{"compound": "MgCd₂MnS₄", "space_group": "Pm", "method": "GGA-PBEsol", "shortest bond length from Cd to its first coordination sphere [Å]": 2.506, "longest Cd–neighbour distance in the first coordination sphere [Å]": 2.525}
{"compound": "LuScTa2O8", "space_group": "C2", "method": "r2SCAN+rVV10", "remark": "doubtful: it includes the strain energy of another functional's geometry", "E_f [eV per atom]": -3.52}
{"compound": "delta′-LiAl₃", "space_group": "Pm-3m", "system": "uniaxial strain ∥ [111]: +1.5%, transverse dimensions constant", "method": "CHGNet 0.3.0 (machine-learned potential)", "remark": "without LO-TO splitting", "highest optical phonon frequency at Γ [cm-1]": 330}
{"compound": "MoSe₂", "system": "isolated sheet, uniaxial Δa/a0 = +1% at fixed transverse dimensions, with a the shortest lattice vector", "method": "HSE03", "calculated band gap Eg [eV]": 1.69}
{"compound": "Sn3SiO8", "space_group": "Cmmm", "method": "GGA-PBE", "longest O–neighbour distance in the first coordination sphere [Å]": 2.064}
{"compound": "BiSbSe₃", "space_group": "Cc", "system": "under biaxial strain of +1% in the (100) plane", "method": "PET-OMAD-S (machine-learned potential)", "remark": "doubtful: it relaxed to a cell whose proportions differ from the given one's by over 8%", "elastic strain energy [meV per atom]": 0.967, "average of the two in-plane principal stresses (tension taken as positive) [GPa]": 0.483}
{"compound": "Zn₃Pb₅O₈", "space_group": "P4mm", "method": "PBE+D3(BJ)", "E_f [eV per atom]": -1.08}
{"compound": "AlNbO₄", "space_group": "I4₁/a", "method": "GGA-PBEsol", "effective mass of electrons [m₀]": 1.75}
{"compound": "ordered GaTeCl₀.₅I₀.₅", "system": "isolated sheet", "method": "rSCAN", "remark": "doubtful", "ionization energy [eV]": 6.33}
{"compound": "InAl₂N₃", "space_group": "P3m1", "system": "uniaxial strain ∥ [1-100]: -3%, transverse dimensions constant", "method": "GGA-PBEsol", "mean NN distance [Å]": 1.924, "shortest bond length from Al to its first coordination sphere [Å]": 1.860, "longest Al–neighbour distance in the first coordination sphere [Å]": 1.936}
{"compound": "cubic LaCrO₃", "method": "LAK", "remark": "not the ground state", "magnetization M [Bohr magnetons per atom]": 0.60}
{"compound": "Ag3Cu3Sn2", "space_group": "R-3m", "method": "MACE-MPA-0 (machine-learned potential)", "remark": "without LO-TO splitting", "highest optical phonon frequency at Γ [cm-1]": 153}
{"compound": "β-Sn₃N₄", "system": "initial space group P63/m", "method": "MACE-MPA-0 (machine-learned potential)", "average volume per atom [Å^3/atom]": 17.1}
{"compound": "Te", "space_group": "Pm-3m", "method": "CHGNet 0.3.0 (machine-learned potential)", "average volume per atom [Å^3/atom]": 32.6, "expt.": "Te (P3221): volume 33.77 Å³/atom (diffraction)"}
{"compound": "Ba₂AlNbO₆", "space_group": "Fm-3m", "method": "SevenNet-0+D3(BJ) (machine-learned potential)", "remark": "without LO-TO splitting", "highest optical phonon frequency at Γ [cm-1]": 748}
{"compound": "GaAl4As5", "space_group": "R3m", "system": "+2.4% uniaxial strain along [0001], other dimensions held", "method": "LDA", "elastic strain energy [meV per atom]": 5.823, "axial stress under uniaxial loading (tensile positive) [GPa]": 3.418}